Simulation summary

When Al2PAs (P-4m2) is calculated with LDA, the calculated minimum direct band gap is 1.399 eV.

When perovskite ZnKF₃ is calculated with GW (G0W0 from LDA), the calculated minimum direct band gap is 9.323 eV.

When tetragonal Ti₂MoN₃ (I4/mmm) (on the lattice of ZrTi2N3) is calculated with PBEsol, the mean nearest-neighbour (NN) spacing is 2.152 angstrom and the average of the 6 shortest interatomic distances from the Mo site is 2.186 angstrom.

We ran r2SCAN on cubic AgMo₃ (Pm3̄m) and found that its density of states within about 0.2 eV of the Fermi energy is 0.553 states/eV per atom, its average v_F is 6.810 10⁵ m/s, its isotropic shear modulus μ (Hill approximation) is 91.02 GPa, its Young's modulus E in the Hill approximation is 241.8 GPa, its elastic stiffness coefficient c11 is 287.3 GPa and its elastic stiffness coefficient c12 is 208.5 GPa.

When rock-salt TiC is calculated with PBEsol, the density of states within about 0.2 eV of the Fermi energy is 0.151 states/eV per atom, the average v_F is 5.560 10⁵ m/s, the isotropic shear modulus μ (Hill approximation) is 190.9 GPa, the Young's modulus E in the Hill approximation is 462.3 GPa, the elastic stiffness coefficient c11 is 557.2 GPa and the elastic stiffness coefficient c12 is 121.3 GPa. As measured, it has a shear modulus of 186 GPa (single crystal, 298 K, carbon-deficient, C/Ti 0.91), a Young's modulus of 450 GPa (fibre), a C11 of 500 GPa (cubic, single crystal, 298 K) and a C12 of 113 GPa (cubic, single crystal, 298 K).

When tetragonal ZrCo₂Si₂ (I4/mmm) (at 15 GPa) is calculated with PET-OMAD-S (machine-learned potential), the isotropic shear modulus μ (Hill approximation) is 129.1 GPa, the Young's modulus E in the Hill approximation is 330.3 GPa, the elastic stiffness coefficient c11 is 373.8 GPa, the elastic stiffness coefficient c12 is 190.3 GPa, the elastic stiffness coefficient c13 is 173.6 GPa and the elastic stiffness coefficient c33 is 419.8 GPa.

When trigonal Al₃NP₂ (P3m1) is calculated with SevenNet-0 (machine-learned potential), the lowest optical-branch frequency at the BZ center (negative for an imaginary mode) is 96.70 1/cm.

When cubic SrF₂ (Fm3̄m) (at 3 GPa) is calculated with PBEsol (remark: without LO-TO splitting), the highest phonon wavenumber at q = 0 (without LO–TO splitting) is 301 1/cm. In the lab, SrF2 (fluorite, Fm-3m) at ambient pressure shows a highest zone-centre phonon of 383 cm⁻¹ (300 K).

When HfPtSi (F-43m) is calculated with PBEsol, the elastic stiffness coefficient c44 is 86.63 GPa, the ν (Hill average) is 0.322, the longitudinal sound speed in the polycrystalline material is 4.738 km/s, the v_t (polycrystal) is 2.426 km/s and the Debye temperature (elastic) is 306.8 K.

We ran r2SCAN+D3(BJ) on wurtzite InN and found that its V/N is 15.4 Å3/atom. As measured, it has a volume of 15.39 Å³/atom (diffraction).

We ran AM05 on B2 ZnY (-1% biaxial strain in the (001) plane) and found that its V/N is 21.6 Å3/atom. Experiment gives unstrained ZnY (Pm-3m) a volume of 22.90 Å³/atom (diffraction).

We ran PBEsol on CaAs2O6 (P-31m) and found that its V/N is 11.6 Å3/atom.